Simulation summary

C10H10Br4MnN2 in C2/c; r2SCAN+rVV10; volume 12.3 A^3/atom
Na2Si3P3 in C2/m; r2SCAN; volume 21.4 A^3/atom
Ag2AuGe in No. 216; r2SCAN; volume 17.6 A^3/atom
HoZnSn2 in No. 129; r2SCAN; volume 22.8 A^3/atom
Fr2PbF4 in I4/mmm; r2SCAN; volume 25.6 A^3/atom
NaMnNpBr6 in P-31c; r2SCAN+U+rVV10; volume 30.9 A^3/atom
ThCu2Ge2 in No. 139; r2SCAN; volume 17.5 A^3/atom
YNiRu2B in No. 123; r2SCAN; volume 13.9 A^3/atom
HfPd6Al5 in No. 71; r2SCAN; volume 15.0 A^3/atom
MgIr6Al5 in Immm; r2SCAN; volume 13.5 A^3/atom
RbTl2PbBr5 in No. 71; r2SCAN+rVV10; volume 39.8 A^3/atom
SrCo2(PO4)2·2H2O in No. 12; r2SCAN+U; volume 9.7 A^3/atom
CaTe2O5 in No. 60; r2SCAN; volume 17.5 A^3/atom [observed: CaTe2O5 (P21/c): volume = 16.87 Å³/atom (293 K, diffraction)]
Ca3YPd4 in P4/mmm; r2SCAN; volume 21.6 A^3/atom
Sc2NiRhAl4 in No. 38; r2SCAN; volume 16.4 A^3/atom
C14H16Cu2I2N2S in No. 2; r2SCAN+rVV10; volume 11.8 A^3/atom
VFe3Si2 in No. 164; r2SCAN; volume 10.8 A^3/atom
TiRh2Zn in No. 123; r2SCAN; volume 13.8 A^3/atom
Sr3CaTc2N6 in No. 164; r2SCAN; volume 18.6 A^3/atom
La8Ga2Sb in No. 12; r2SCAN; volume 31.1 A^3/atom
K3ZnMn2F9 in P-3m1; r2SCAN+U; volume 14.2 A^3/atom
Sr2AgGa3 in No. 25; r2SCAN; volume 25.9 A^3/atom
Ba8As5At in I-4; r2SCAN+rVV10; volume 36.3 A^3/atom
La2Rh3AuGe4 in No. 115; r2SCAN; volume 19.2 A^3/atom
C16H13NO4 in P-1; r2SCAN+rVV10; volume 9.1 A^3/atom
CaIn6Ga in No. 123; r2SCAN; volume 25.3 A^3/atom
CsRb2IrCl6 in Pmmn; r2SCAN+rVV10; volume 33.5 A^3/atom
TiCuSb in No. 139; r2SCAN; volume 17.2 A^3/atom
LaAg4Al8 in No. 139; r2SCAN; volume 17.9 A^3/atom
Cu5(SeO3)4Cl2 in No. 14; r2SCAN; volume 15.0 A^3/atom [observed: volume = 14.88 Å³/atom (293 K, diffraction)]
WNi3 in Pmmn; r2SCAN; volume 11.6 A^3/atom
Rb2PtI4Cl2 in No. 12; r2SCAN+rVV10; volume 34.9 A^3/atom